First-principles data

Formula & Space group & Case & Theory & Result & lab value \\
\hline
hexagonal Al4 C4 Si1 & #186 & biaxial ε$_∥$ = -1%, (0001) plane & MS2 & calculated lowest direct bandgap 2.019 eV & unstrained Al4 C4 Si1 (hexagonal wurtzite-type Al4 C4 Si1, P63mc): smallest direct gap 3.2 eV (phase modulated spectroscopic ellipsometry) \\
Al6P4SbAs & C222 & - & HSE & calculated lowest direct bandgap 1.807 eV; m$_h$* (harmonic average over directions) 0.308 m_e & - \\
monoclinic Cu1 S3 Sn1 Y1 & #11 & - & HLE17 & calculated lowest direct bandgap 2.157 eV & - \\
Ca2OPo & P4/nmm & - & HSE & calculated lowest direct bandgap 2.614 eV & - \\